Computed values

Within r²SCAN+D3(BJ), C6H8I4Hg2N2 (P-1) is found to have a CBM effective mass of 1.17 m0.
Within rSCAN, post-aragonite CaCO₃ (Pmmn, No. 59) (under an applied pressure of 4 GPa) is found to have a cell volume per atom of 9.9 Å³/atom. Experimentally, CaCO3 (R-3c) at ambient pressure has a volume of 12.27 Å³/atom (diffraction).
Within PBEsol, MnGeO₃ ilmenite is found to have a magnetization M of 0.00 Bohr magnetons per atom.
Within r²SCAN, Pd₅PbAs (P4/mmm, No. 123) (biaxially strained by -0.8% in the (001) plane) is found to have an out-of-plane strain ε⊥ for the (001) orientation of 0.982 %.